Simulation summary

## ReAl2 (No. 139)
r2SCAN meta-GGA results
largest site-resolved magnetic moment: 0.49 μB
spontaneous magnetization: 0.23 T
Fermi-level spin polarization magnitude: 54 %

## BaLa3GeN2 (No. 63)
r2SCAN meta-GGA results
remark: the magnetic order is undecided
largest site-resolved magnetic moment: 0.12 μB
spontaneous magnetization: 0.07 T
Fermi-level spin polarization magnitude: 46 %

## LiMnPtSn (F-43m)
r2SCAN meta-GGA results
largest site-resolved magnetic moment: 4.10 μB
spontaneous magnetization: 0.75 T
Fermi-level spin polarization magnitude: 19 %
energy of the lowest non-ferromagnetic order relative to the ferromagnetic state: 42 meV per magnetic atom

## AgCuReCl6 (No. 148)
r2SCAN+rVV10 results
largest site-resolved magnetic moment: 1.73 μB
spontaneous magnetization: 0.00 T
energy of the lowest non-ferromagnetic order relative to the ferromagnetic state: -21 meV per magnetic atom

## Cs5Sc2Te4 (P-3m1)
r2SCAN+rVV10 results
remark: the magnetic order is undecided
largest site-resolved magnetic moment: 0.17 μB
spontaneous magnetization: 0.04 T
Fermi-level spin polarization magnitude: 23 %

## FeCo5Al4 (No. 123)
r2SCAN meta-GGA results
largest site-resolved magnetic moment: 3.04 μB
spontaneous magnetization: 0.57 T
Fermi-level spin polarization magnitude: 50 %
energy of the lowest non-ferromagnetic order relative to the ferromagnetic state: 8 meV per magnetic atom

## CuSiO3 (P-62m)
r2SCAN+U+rVV10 results
remark: the magnetic order is undecided
largest site-resolved magnetic moment: 0.74 μB
spontaneous magnetization: 0.06 T
energy of the lowest non-ferromagnetic order relative to the ferromagnetic state: -1 meV per magnetic atom

## cerium monosilicide (No. 62)
r2SCAN meta-GGA results
remark: the magnetic order is undecided
largest site-resolved magnetic moment: 1.05 μB
spontaneous magnetization: 0.00 T
Fermi-level spin polarization magnitude: 0.00 %
energy of the lowest non-ferromagnetic order relative to the ferromagnetic state: -0.4 meV per magnetic atom
measured: saturation moment per atom 0.875 μB (orthorhombic FeB-type, single crystal)

## Ag6BiO8(CO3) (No. 9)
r2SCAN meta-GGA results
remark: the magnetic order is undecided
largest site-resolved magnetic moment: 0.11 μB
spontaneous magnetization: 0.03 T
Fermi-level spin polarization magnitude: 13 %
energy of the lowest non-ferromagnetic order relative to the ferromagnetic state: 12 meV per magnetic atom

## GdPd15SbSe31 (No. 1)
r2SCAN+rVV10 results
remark: the magnetic order is undecided
largest site-resolved magnetic moment: 7.00 μB
spontaneous magnetization: 0.08 T
energy of the lowest non-ferromagnetic order relative to the ferromagnetic state: 0.0 meV per magnetic atom

## VGeSi (No. 153)
r2SCAN meta-GGA results
remark: the magnetic order is undecided
largest site-resolved magnetic moment: 0.29 μB
spontaneous magnetization: 0.08 T
Fermi-level spin polarization magnitude: 25 %
energy of the lowest non-ferromagnetic order relative to the ferromagnetic state: 3 meV per magnetic atom

## Pt3Au (No. 123)
r2SCAN meta-GGA results
remark: the magnetic order is undecided
largest site-resolved magnetic moment: 0.35 μB
spontaneous magnetization: 0.15 T
Fermi-level spin polarization magnitude: 19 %
energy of the lowest non-ferromagnetic order relative to the ferromagnetic state: 0.0 meV per magnetic atom

## Fe3CoAlSi3 (No. 146)
r2SCAN meta-GGA results
largest site-resolved magnetic moment: 1.47 μB
spontaneous magnetization: 0.54 T
Fermi-level spin polarization magnitude: 66 %
energy of the lowest non-ferromagnetic order relative to the ferromagnetic state: 61 meV per magnetic atom

## Bi23RuO37 (P1)
r2SCAN meta-GGA results
largest site-resolved magnetic moment: 1.39 μB
spontaneous magnetization: 0.00 T
energy of the lowest non-ferromagnetic order relative to the ferromagnetic state: -3 meV per magnetic atom

## KZrBi (No. 139)
r2SCAN+rVV10 results
largest site-resolved magnetic moment: 0.41 μB
spontaneous magnetization: 0.00 T
Fermi-level spin polarization magnitude: 0.00 %
energy of the lowest non-ferromagnetic order relative to the ferromagnetic state: -15 meV per magnetic atom

## copper dichloride (No. 58)
HSE06+D3 results
remark: the magnetic order is undecided
largest site-resolved magnetic moment: 0.65 μB
spontaneous magnetization: 0.00 T
energy of the lowest non-ferromagnetic order relative to the ferromagnetic state: -1 meV per magnetic atom
measured: CuCl2 (monoclinic layered, C2/m): ordered moment 0.5 μB (for Cu, 2 K, neutron powder diffraction)

## BaCr10O15 (No. 64)
r2SCAN+U results
largest site-resolved magnetic moment: 2.77 μB
spontaneous magnetization: 0.00 T
energy of the lowest non-ferromagnetic order relative to the ferromagnetic state: -68 meV per magnetic atom

## Co5NbTe4 (No. 8)
r2SCAN meta-GGA results
largest site-resolved magnetic moment: 1.88 μB
spontaneous magnetization: 0.12 T

## CaMgMnO4 (No. 26)
r2SCAN+U results
remark: the magnetic order is undecided
largest site-resolved magnetic moment: 2.66 μB
spontaneous magnetization: 0.49 T
energy of the lowest non-ferromagnetic order relative to the ferromagnetic state: 0.0 meV per magnetic atom

## Pt2NiGa (I4/mmm)
r2SCAN meta-GGA results
remark: the magnetic order is undecided
largest site-resolved magnetic moment: 0.87 μB
spontaneous magnetization: 0.00 T
Fermi-level spin polarization magnitude: 0.00 %
energy of the lowest non-ferromagnetic order relative to the ferromagnetic state: -1 meV per magnetic atom

## GdAl35N36 (P3m1)
r2SCAN meta-GGA results
remark: the magnetic order is undecided
largest site-resolved magnetic moment: 6.78 μB
spontaneous magnetization: 0.11 T
energy of the lowest non-ferromagnetic order relative to the ferromagnetic state: 0.0 meV per magnetic atom

## half-Heusler MnIrSb
r2SCAN meta-GGA results
remark: the magnetic order is undecided
largest site-resolved magnetic moment: 3.81 μB
spontaneous magnetization: 0.70 T
Fermi-level spin polarization magnitude: 17 %
energy of the lowest non-ferromagnetic order relative to the ferromagnetic state: 0.0 meV per magnetic atom
measured: saturation moment per atom 1.27 μB (C1_b half-Heusler)

## manganese aluminum (No. 51)
r2SCAN meta-GGA results
largest site-resolved magnetic moment: 3.32 μB
spontaneous magnetization: 0.00 T
Fermi-level spin polarization magnitude: 0.00 %
energy of the lowest non-ferromagnetic order relative to the ferromagnetic state: -35 meV per magnetic atom
measured: MnAl (L1_0, P4/mmm): saturation magnetisation 0.704 T; MnAl (τ, P4/mmm): ordered moment 1.94 μB (for Mn)

## Na3Ir4O12 (P1)
r2SCAN meta-GGA results
largest site-resolved magnetic moment: 0.61 μB
spontaneous magnetization: 0.00 T
energy of the lowest non-ferromagnetic order relative to the ferromagnetic state: -19.6 meV per magnetic atom